DFT results

formula & symmetry & case & theory & result & measured \\
\hline
Ti₃Cu₄ & I4/mmm & - & DFT (r2SCAN) & lattice constant a 3.116 Å; unit-cell edge length c 19.82 Å; ρ 6.866 g cm⁻³; ⟨dNN⟩ 2.576 Å; smallest first-neighbour distance of titanium 2.611 Å; maximum first-shell bond length around titanium 3.145 Å & a = 3.13, c = 19.94 Å (tetragonal) \\
Mg3ZnS4 & P-43m & - & hybrid DFT (HSE06) & lattice constant a 5.600 Å; ρ 2.521 g cm⁻³; ⟨dNN⟩ 2.399 Å & - \\
Ti₄GeN₂ & Cmcm & - & DFT (r2SCAN) & lattice constant a 3.189 Å; cell parameter along the b axis 10.20 Å; unit-cell edge length c 10.63 Å; ρ 5.609 g cm⁻³; ⟨dNN⟩ 2.152 Å; smallest first-neighbour distance of titanium 2.067 Å & - \\
W₃Ta₂MoAl₂ & Pm & - & DFT (r2SCAN) & lattice constant a 5.002 Å; cell parameter along the b axis 5.050 Å; unit-cell edge length c 5.044 Å; ρ 13.86 g cm⁻³; ⟨dNN⟩ 2.583 Å; conventional unit-cell parameter β 90.07 degrees & - \\
Ba₃WO₆ & Fm-3m & at 5 GPa & hybrid DFT (HSE06) & lattice constant a 8.713 Å; ρ 6.948 g cm⁻³; ⟨dNN⟩ 2.197 Å; smallest first-neighbour distance of tungsten 1.904 Å; maximum first-shell bond length around tungsten 1.904 Å; relative volume variation -4.165 % & - \\
PdNiGe2 & P21/m & - & DFT (r2SCAN) & lattice constant a 5.543 Å; cell parameter along the b axis 3.516 Å; unit-cell edge length c 6.052 Å; ρ 8.738 g cm⁻³; ⟨dNN⟩ 2.393 Å; conventional unit-cell parameter β 90.22 degrees & - \\
Sr₄PbO₅ & I4 & - & DFT-PBEsol & lattice constant a 8.108 Å; unit-cell edge length c 5.180 Å; ρ 6.219 g cm⁻³; ⟨dNN⟩ 2.456 Å & - \\
C₃H₅N₃O₈ & Cmc2₁ & under biaxial strain of -0.5% in the (001) plane & r²SCAN+D3(BJ) & lattice constant a 13.90 Å; cell parameter along the b axis 9.405 Å; unit-cell edge length c 5.746 Å; ρ 1.866 g cm⁻³; ⟨dNN⟩ 1.178 Å; smallest first-neighbour distance of carbon 1.087 Å & C3H5N3O8 (Cmc21): a = 14.046, b = 9.607, c = 5.903 Å (293 K, diffraction, on the paper's own axes) \\